First-principles data

Q: What does SevenNet-l3i5 (machine-learned potential) give for alpha-cobalt (-4.5% biaxial strain in the (0001) plane, other dimensions held)?
A: The lowest q = 0 optical phonon frequency ν<sub>opt</sub> (minus sign if imaginary) is 158.5 cm-1.

Task: estimate the rigid-ion Morse (force field) result for MnZnO<sub>2</sub> [P3m1] (remark: not the ground state).
Answer: lowest q = 0 optical phonon frequency ν<sub>opt</sub> (minus sign if imaginary) 67.12 cm-1

Task: estimate the DFT (PBE) result for Pb<sub>3</sub>Ge<sub>5</sub> [Cm].
Answer: lowest q = 0 optical phonon frequency ν<sub>opt</sub> (minus sign if imaginary) 20.87 cm-1

Task: estimate the PET-OMat-S (machine-learned potential) result for CsCuMoS<sub>4</sub> [F-43m].
Answer: lowest q = 0 optical phonon frequency ν<sub>opt</sub> (minus sign if imaginary) -79.97 cm-1

Task: estimate the PET-OMAD-S (machine-learned potential) result for Na<sub>2</sub>SiMoO<sub>6</sub> [R-3].
Answer: lowest q = 0 optical phonon frequency ν<sub>opt</sub> (minus sign if imaginary) 87.26 cm-1

Q: What does DFT (PBEsol) give for Ag2AlGaSe4 [I-4]?
A: The lowest q = 0 optical phonon frequency ν<sub>opt</sub> (minus sign if imaginary) is 26.06 cm-1.

Q: What does DFT (PBEsol) give for In2AlAs2Sb [P3m1] (-1.6% biaxial strain in the (0001) plane)?
A: The lowest q = 0 optical phonon frequency ν<sub>opt</sub> (minus sign if imaginary) is 31.37 cm-1.

Task: estimate the DFT (PBE) result for FeTeSe [Pmn2<sub>1</sub>] (+1.5% uniaxial strain along [010], other dimensions held).
Answer: lowest q = 0 optical phonon frequency ν<sub>opt</sub> (minus sign if imaginary) 119.9 cm-1

Task: estimate the MACE-MPA-0 (machine-learned potential) result for Tl<sub>2</sub>ZnHfS<sub>4</sub> [C2/m].
Answer: lowest q = 0 optical phonon frequency ν<sub>opt</sub> (minus sign if imaginary) -42.48 cm-1

Task: estimate the DFT (PBEsol) result for matlockite-type BaFBr (+2.4% uniaxial strain along [110]).
Answer: lowest q = 0 optical phonon frequency ν<sub>opt</sub> (minus sign if imaginary) 72.74 cm-1, average high-frequency dielectric constant 3.361 and polarization-averaged long-wavelength refractive index 1.833
When unstrained BaFBr (P4/nmm) is measured, the refractive index is 1.738 (powder, at 589 nm, in the basal plane, grain immersion in white light).

Task: estimate the DFT (PBEsol) result for TiIrO<sub>4</sub> [Cmmm] (-1% uniaxial strain along [001]).
Answer: lowest q = 0 optical phonon frequency ν<sub>opt</sub> (minus sign if imaginary) -94.06 cm-1

Task: estimate the DFT (PBEsol) result for B5P2As2Sb [Imm2].
Answer: lowest q = 0 optical phonon frequency ν<sub>opt</sub> (minus sign if imaginary) 110.1 cm-1